Calculated properties

[DFT-PBE] Au5Sn (R32, no. 155), substitutional In on the Sn site, 1 out of 4 (remark: doubtful): density of states within about 0.4 eV of the Fermi level = 0.304 states/eV per atom
[DFT-PBEsol] hausmannite (Mn3O4): largest spin moment on one atom = 4.029 μB; vs expt.: ordered moment 3.64 μB (hausmannite, for Mn, 4.7 K, octahedral B site)
[MS2] Na2SiO3 (Cm, no. 8), neutral Si vacancy defect, periodic cell with 36 atoms: net spin moment of the cell = 2 μB, largest spin moment on one atom = 0.841 μB
[DFT-r2SCAN] rock-salt AlAs (Fm-3m): volume = 18.2 Å³/atom; vs expt.: AlAs (F-43m): volume 22.67 Å³/atom (diffraction)
[revPBE+D3(BJ)] SnCuO2 (P4/nmm, no. 129), (100) surface plane, 7.7 Å thick film (remark: doubtful: it includes the strain energy of another functional's geometry): surface energy = 0.71 J/m2
[DFT-r2SCAN] TlBS3 (P21/c), (010) surface, 17.6 Å film: ionization energy = 4.92 eV
[DFT (LDA)] Ta2TiC3 (I4/mmm, no. 139) (remark: doubtful: it includes the strain energy of another functional's geometry): formation energy = -0.80 eV/atom
[DFT-r2SCAN] In3GaP4 (Amm2, no. 38): lattice constant a = 4.093 Å, lattice constant b = 8.197 Å, lattice constant c = 11.61 Å